First-principles data

| Formula | Symmetry | System | Method | Remark | Result | observed |
|---|---|---|---|---|---|---|
| rhombohedral Ga<sub>5</sub>Al<sub>2</sub>P<sub>3</sub>Sb<sub>4</sub> | R3m | - | GGA-PBEsol | - | formation energy -0.19 eV/atom | - |
| CaMgZn2Se4 | Pm | - | r²SCAN | - | volume 26.1 Å³/atom | - |
| orthorhombic Sn<sub>4</sub>PbSi<sub>3</sub> | Amm2 | - | GFN1-xTB (tight binding) | - | volume 29.6 Å³/atom | - |
| monoclinic C<sub>2</sub>H<sub>8</sub>ZnN<sub>2</sub>O<sub>4</sub>Te<sub>2</sub> | P2<sub>1</sub>/c | P = 8 GPa | r²SCAN+rVV10 | - | volume 10.5 Å³/atom | - |
| Zr5NbC5 | C2/m | +1.5% uniaxial strain along [001] | r²SCAN+D3(BJ)-ATM | - | calculated band gap 0.00 eV | - |
| cubic NbMo<sub>15</sub> | Pm-3m | - | r²SCAN | - | lattice constant a 6.316 Å; density 10.10 g/cm³; mean distance to the nearest neighbour 2.728 Å | - |
| tetragonal Ba<sub>2</sub>InO<sub>4</sub> | I4/mmm | - | GGA-PBEsol | - | elastic constant C33 172.5 GPa; elastic constant C44 39.20 GPa; Poisson's ratio (Hill average) 0.300; longitudinal speed of sound in a polycrystal 4.848 km/s; transverse speed of sound in a polycrystal 2.593 km/s; elastic Debye temperature 338.2 K | - |
| monoclinic BaGeAs<sub>2</sub>O<sub>8</sub> | C2/m | - | r²SCAN | - | onset of strong absorption (10 per μm) 5.225 eV; reflectance at 589 nm 8.639 %; refractive index at 589 nm 1.833; extinction coefficient at 589 nm 0.000; refractive index at 193 nm 2.168; extinction coefficient at 193 nm 0.451 | - |
| monoclinic CoIrPt<sub>2</sub>Cu<sub>2</sub> | C2/m | - | DFT-LDA | doubtful: it includes the strain energy of another functional's geometry | formation energy 0.04 eV/atom | - |
| C14H16Cl2N2O6 | P-1 | - | GW (G0W0 from r²SCAN) | - | calculated band gap 4.15 eV | - |
| rhombohedral Ba<sub>2</sub>LaTaO<sub>6</sub> | R-3 | P = 6 GPa | rev-vdW-DF2 | - | hole mass (harmonic mean over directions) 1.471 m_e | - |
| InGa<sub>2</sub>TeSe<sub>2</sub> | - | sheet | SCAN | - | mean electron effective mass 0.17 m_e | - |
| orthorhombic Co<sub>2</sub>RhNi<sub>2</sub>Al<sub>5</sub> | Amm2 | under biaxial strain of +0.5% in the (010) plane | r²SCAN | - | density of states within about 0.2 eV of the Fermi level 0.507 states/eV per atom; energy relative to the unstrained cell 0.742 meV/atom; mean in-plane stress, positive in tension 1.971 GPa | - |
| monoclinic C<sub>6</sub>H<sub>20</sub>Cl<sub>2</sub>N<sub>2</sub>O<sub>10</sub> | C2/c | - | rVV10 | - | volume 8.4 Å³/atom | volume = 8.63 Å³/atom (150 K, diffraction) |
| CdTe | R-3m | - | rev-vdW-DF2 | - | hole mass (harmonic mean over directions) 0.414 m_e; shear modulus (Hill average) 11.98 GPa; Young's modulus (Hill average) 30.40 GPa; elastic constant C11 54.20 GPa; elastic constant C12 21.81 GPa | CdTe (F-43m): hole mass = 0.72 m_e, shear modulus = 14.2 GPa, Young's modulus = 36.5 GPa (polycrystal, 298 K, hot-pressed Irtran) |
| tetragonal ScMnCu<sub>2</sub> | P4/mmm | - | GGA-PBEsol | - | lowest optical phonon at the zone centre (negative if imaginary) 126.9 cm⁻¹ | - |